Computed values

| formula | space group | observed | method | average volume per atom [Å^3/atom] |
|---|---|---|---|---|
| C₅H₆N₂O₂S | P1̄ | volume = 10.35 Å³/atom (123 K, diffraction) | r2SCAN+rVV10 | 9.9 |
| MgNi6ZnN2 | Fm-3m | - | r2SCAN | 10.6 |
| Na₂PaIrO₆ | C2/m | - | r2SCAN | 12.9 |
| Cs₂SBr₆ | Fm3̄m | - | r2SCAN+rVV10 | 32.9 |
| CdNi4O8 | R-3m | - | r2SCAN+U | 11.7 |
| La₂Pt₃AgSi₄ | P4̄m2 | - | r2SCAN | 18.6 |
| Pb₂IF₃ | Cmcm | - | r2SCAN | 24.6 |
| Li4CoSnO6 | C2 | - | r2SCAN+U | 9.0 |
| C₈H₁₆N₆S₂ | C2/c | - | r2SCAN+rVV10 | 9.1 |
| PrPmO₂S | P3m1 | - | r2SCAN | 18.7 |
| Rh3Zn | C2/m | - | r2SCAN | 13.6 |
| KMnNpTe₃ | P2₁/m | - | r2SCAN+rVV10 | 35.3 |
| barium sulfate | I4₁/amd | BaSO4 (Pnma): volume = 14.46 Å³/atom (diffraction) | r2SCAN | 14.4 |
| La₂Cu₄GaAl₃ | P4̄m2 | - | r2SCAN | 18.6 |
| Sc₄FeAu | C2/c | - | r2SCAN | 20.6 |
| silica | Pnnm | SiO2 (P3221): volume = 12.55 Å³/atom (diffraction) | r2SCAN | 15.7 |
| Ti₂NiPt₂CuZn₂ | P4̄m2 | - | r2SCAN | 13.9 |
| AgAuZn | Imm2 | - | r2SCAN | 16.2 |
| HfNiRhAu | Pmmm | - | r2SCAN | 15.1 |
| C₁₀H₁₀Br₂Cl₄N₂O₂U | C2/m | volume = 15.11 Å³/atom (293 K, diffraction) | r2SCAN+rVV10 | 14.5 |
| BaPdV2O8 | P-3 | - | r2SCAN | 14.2 |
| Ca2FeIr4Ge3 | P-4m2 | - | r2SCAN | 17.7 |
| YPd₆Cu₅ | Cmmm | - | r2SCAN | 14.4 |
| Sb₁₇S₂₇ | P1 | - | r2SCAN+rVV10 | 25.3 |